First-principles data

LDA predicts that CdSnSSe in Pmm2 (at 2 GPa) has a calculated VBM–CBM gap of 0.00 eV.
HSE06+D3(BJ) gives Zr2Pt2Se5Te3 in P3m1 (-1.2% biaxial strain in the (0001) plane) a calculated VBM–CBM gap of 0.00 eV.
As measured, unstrained AgInSe2 (I-42d) has a band gap of 1.2 eV (powder, optical band gap). DD-r²SCANH gives AgInSe2 in P4_2/m (+0.5% uniaxial strain along [100]) a calculated VBM–CBM gap of 3.99 eV.
GW (G0W0 from r²SCAN) predicts that Ga3Al2P4Sb in Imm2 (+3% biaxial strain in the (001) plane) has a calculated VBM–CBM gap of 1.56 eV.